First-principles data

Compound & Space group & System & Functional & Remark & Result & measured \\
\hline
WMoN₂ & #44 & (100) face, film 5.7 angstroms in thickness & rev-vdW-DF2 & - & work function Φ 4.7 eV & - \\
ThCr2Si2-type BaPd₂As₂ & #139 & (100) face, film 8.9 angstroms in thickness & GGA-PBEsol & - & surface formation energy 0.8 J m⁻² & - \\
rhombohedral perovskite BiAlO₃ & - & Hg_Al defect, 1 of 8 replaced & GGA-PBE & doubtful: it includes the strain energy of another functional's geometry & energy of substitution 9.2 eV & - \\
awaruite (Ni₃Fe) & - & - & GGA-PBE & - & volume per atom 11 Å^3/atom & volume = 11.14 Å³/atom (diffraction) \\
CeB6 & Pm-3m & (111) surface, 7.1 Å film & r2SCAN meta-GGA & doubtful & average DOS within approximately ±0.2 eV of the Fermi level 0.279 states/eV per atom; spin polarisation in the vicinity of the Fermi level 69.83 % & - \\
SrCa₅ & #12 & (100) face, film 9.7 angstroms in thickness & GGA-PBEsol & - & average DOS within approximately ±0.2 eV of the Fermi level 0.929 states/eV per atom & - \\
GaAl₃N₄ & #6 & - & GGA-PBEsol & - & unit cell dimension a 5.042 Å; unit cell dimension b 3.130 Å; unit cell dimension c 10.84 Å & - \\
Ag₆InSn & #123 & Cd_In defect, 1 of 4 replaced & AM05 & - & average DOS within approximately ±0.4 eV of the Fermi level 0.300 states/eV per atom & - \\